Crystal & Space group & Case & Method & Result & experimental value \\
\hline
IrTi$_{2}$HfSi$_{4}$ & Pm, #6 & -3% biaxial strain in the (001) plane & DFT-PBEsol & lattice parameter a 4.827 Å; unit-cell edge length b 3.666 Å; c 6.551 Å; density 8.291 g cm⁻³; nearest-neighbor distance averaged over all atoms 2.445 Å; minimum distance from Ti to its nearest neighbors 2.468 Å & - \\
Zr$_{3}$Si$_{5}$C$_{8}$ & P3m1, #156 & +2% uniaxial strain along [0001] & DFT-PBE & average electron effective mass 0.85 m_0 & - \\
AlScY$_{2}$O$_{6}$ & P$\bar{6}$m2, #187 & - & DFT-PBEsol & formation enthalpy -3.50 eV atom⁻¹ & - \\
GaAl$_{3}$O$_{6}$ & R$\bar{3}$, #148 & - & PBE+D3(BJ) & computed energy band gap 4.85 eV & GaAl3O6 (alloy, R-3c): band gap 7.88 eV (film, XPS energy-loss onset) \\
Zn$_{3}$MgO$_{4}$ & Cc, #9 & -3% biaxial strain in the (001) plane, other dimensions held & DFT (LDA) & hole eff. mass (directional harmonic avg.) 0.766 m_0; E(ε) − E(0) 21.50 meV per atom; direction-averaged in-plane stress σ$_{ip}$ (positive for tension) -10.56 GPa & - \\
SnCdSTe & R3m, #160 & - & PET-OMat-S (machine-learned potential) & formation enthalpy -0.35 eV atom⁻¹ & - \\
2H-AlN & - & -2% uniaxial strain along [0001] & DFT-PBE & hole eff. mass (directional harmonic avg.) 0.657 m_0; E(ε) − E(0) 4.172 meV per atom; uniaxial stress (+ tensile, − compressive) -6.065 GPa & - \\
Ge3Si3N8 & Imm2 & - & PBE+D3 & computed smallest direct gap 2.218 eV & - \\